Simulation summary

Within HSEsol, LuInSn2 [No. 129] (+1.5% [110]/[001] shear strain) is found to have a density of states within about 0.2 eV of the Fermi level of 0.358 states/eV per atom, an energy relative to the unstrained cell of 0.480 meV/atom and a shear stress of 0.453 GPa.
Within rVV10, hcp Ar (at 2 GPa) is found to have a hole mass (harmonic mean over directions) of 1.852 m_e.
Within r²SCAN+D3(BJ), CuAs2O4 [P42/mbc] (-0.75% biaxial strain in the (110) plane) is found to have a strain normal to the (110) plane of 0.335 %.
Within vdW-DF3-opt2, N [Pa-3] is found to have a volume of 20 Å³ per atom.
Within HSE12, MnNiSb2 [No. 164] (remark: not the ground state) is found to have a calculated band gap of 0.0 eV.
cubic CsHgCl3 was studied in DFT-LDA, where its lowest optical phonon at the zone centre (negative if imaginary) equals 32.62 cm⁻¹.
Cr3Al4 [No. 139] (-1.6% biaxial strain parallel to (001)) was studied in GGA-PBEsol, where its net moment equals 0.3 μB per atom.
Mo3Ru3AgAl [Pmm2] was studied in MACE-MPA-0 (machine-learned potential), where its lowest optical phonon at the zone centre (negative if imaginary) equals 20.13 cm⁻¹.
HfZrVTe6 [Cm] was studied in rVV10, where its density of states within about 0.2 eV of the Fermi level equals 0.600 states/eV per atom, its spin polarisation near the Fermi level equals 64.05 % and its largest spin moment on one atom equals 1.658 μB.
Within r²SCAN+SOC, UAsS [No. 129] is found to have a net moment of 0.8 μB per atom. Experiment gives it a saturation moment per atom of 0.39 μB (4.2 K, spontaneous moment from easy-axis magnetisation).
YPd5Al4 [No. 123] (lattice fixed to that of ScPd5Al4) was studied in r²SCAN, where its elastic constant C44 equals 79.28 GPa, its Poisson's ratio (Hill average) equals 0.356, its longitudinal speed of sound in a polycrystal equals 5.530 km/s, its transverse speed of sound in a polycrystal equals 2.613 km/s and its elastic Debye temperature equals 355.7 K.
Na2MnSnSe4 [I-4] (+1.2% uniaxial strain along [001]) was studied in PBEsol+DMFT, where its largest lasting moment of a d shell in the paramagnet equals 4.739 μB and its largest instantaneous moment of a d shell equals 4.768 μB.
Within r²SCAN, InGaAl2P2SbAs [Cm] (-3% biaxial strain in the (010) plane) is found to have an energy relative to the unstrained cell of 20.56 meV/atom and a mean in-plane stress, positive in tension of -4.492 GPa.
Within GGA-PBEsol, Ta2FeIr3 [No. 65] (lattice fixed to that of V2FeIr3) is found to have a bulk modulus of 492 GPa.
AsSb [No. 194] was studied in HSE06+D3(BJ), where its density of states within about 0.2 eV of the Fermi level equals 0.391 states/eV per atom and its mean Fermi velocity equals 10.57 10⁵ m/s.
Within HSE, Ti3Rh [No. 63] is found to have a volume of 16 Å³ per atom.
Within vdW-DF-cx, PtNi2CuTi4 [No. 99] is found to have a calculated band gap of 0.0 eV.
Within MACE-MPA-0 (machine-learned potential), GdAgOTe [No. 129] (remark: without LO-TO splitting) is found to have a top optical phonon of 430 cm⁻¹.
SrCoAlO6 [P-31c] (on the lattice of SrCoGaO6) was studied in HSE, where its calculated band gap equals 0.0 eV.
Within DFT-LDA, SrAs4O6Br2 [No. 139] is found to have a density of states within about 0.4 eV of the Fermi level of 0.105 states/eV per atom.
Nb8Co4SnSb3 [No. 8] (-3.6% biaxial strain parallel to (100)) was studied in BEEF-vdW, where its density of states within about 0.4 eV of the Fermi level equals 0.917 states/eV per atom.
Within AM05, Ta2WMoN4 [No. 156] (remark: doubtful: it includes the strain energy of another functional's geometry) is found to have an energy of formation of -0.8 eV per atom.
HfFe2Al [No. 225] (-1% uniaxial deformation along [110]) was studied in GGA-PBEsol, where its net moment equals 0.2 μB per atom.
Cs2Te3 [No. 36] (-2% uniaxial deformation along [100]) was studied in r²SCAN, where its lattice constant a equals 8.535 Å, its lattice constant b equals 12.45 Å, its lattice constant c equals 8.787 Å, its density equals 4.616 g/cm³, its mean distance to the nearest neighbour equals 3.223 Å and its shortest distance from Cs to its first shell of neighbours equals 3.848 Å.